DFT results

According to PET-MAD-S 1.6 (machine-learned potential), LaYSc2Au4Ga4 in C2/m has a Hill shear modulus of 39.66 GPa, a Young's modulus (Voigt–Reuss–Hill average) of 103.2 GPa, a highest phonon frequency at q = 0 for the cell used in the calculation of 217.8 1/cm, a mixing energy relative to YScAu2Ga2 and LaScAu2Ga2 in the P-3m1 structure of 10.62 meV/atom, a Poisson's ratio (Hill) of 0.301 and a polycrystalline P-wave velocity of 3.842 km/s. According to HSE06, caesium tungstate in I-42m (remark: without LO-TO splitting) has a highest Γ-point phonon frequency of 955 1/cm. At the WC level, MgYAuGa in F-43m shows an enthalpy of formation of -0.68 eV atom⁻¹. Experimentally, unstrained Ag3PS4 (Pmn21) has an optical gap of 2.43 eV (at room temperature, by diffuse reflectance). According to HSE06, silver tetrathiophosphate in P-43m (+1% biaxial strain in the (111) plane) has a calculated E_g of 1.17 eV.